With HSEsol, we obtain for Pt4Pd3Si (I4/mmm) (+2.25% shear strain between [110] and [001]) a calculated bandgap of 0.00 eV.
With GGA-PBEsol, we obtain for Al2Ga2InAs5 (Imm2, orthorhombic) an average volume per atom of 23.8 Å^3/atom.
Calculations on Al3AgTi2 (Cmmm, orthorhombic) with GGA-PBEsol yield an average volume per atom of 15.8 Å^3/atom.
With GGA-PBEsol, we obtain for RhLuH6 (R-3m, rhombohedral) an elastic modulus C13 of 52.46 GPa, an elastic modulus C33 of 142.8 GPa, an elastic modulus C44 of 39.00 GPa, a Poisson's ratio (Voigt–Reuss–Hill average) of 0.263, a longitudinal wave velocity of the polycrystalline aggregate of 4.493 km s⁻¹ and a S-wave velocity of the polycrystalline material of 2.547 km s⁻¹.
Calculations on Al3ScInN5 (R3m, rhombohedral) (uniaxial strain ∥ [0001]: +2.4%) with r2SCAN meta-GGA yield an elastic strain energy of 7.380 meV per atom and a σ (uniaxial, tension positive) of 8.094 GPa.
Calculations on MnFeZn4 (P4/mmm) with PBEsol+SOC yield a total magnetic moment per atom of 0.89 Bohr magnetons per atom.
With PBEsol0+SOC, we obtain for LiSc2NbO6 (R3) a calculated lowest direct bandgap of 6.353 eV, a Hill-averaged shear modulus GH of 69.45 GPa, a polycrystalline Young's modulus (Hill) of 174.2 GPa, an elastic modulus C11 of 259.8 GPa, an elastic modulus C12 of 111.7 GPa and an elastic modulus C13 of 50.27 GPa.
With r2SCAN meta-GGA, we obtain for SrBiO3 (R-3) a ΔEf of -1.97 eV/atom.
As measured, GeS0.5Se0.5 (alloy, Pnma) has a band gap of 1.38 eV (polarised absorption and photoreflectance). Calculations on ordered GeS0.5Se0.5 (I4_1/amd, tetragonal) with SCAN yield a calculated bandgap of 0.00 eV.
Calculations on PdTeSe (P3m1, trigonal) with r2SCAN meta-GGA yield an average volume per atom of 22.5 Å^3/atom.
With HLE17, we obtain for PbRuTaLi (F-43m, cubic) a me* of 0.40 m_e.
Calculations on PdYLiGe (F-43m, cubic) with DFT-LDA yield an orientationally averaged effective hole mass (harmonic average) of 0.259 m_e.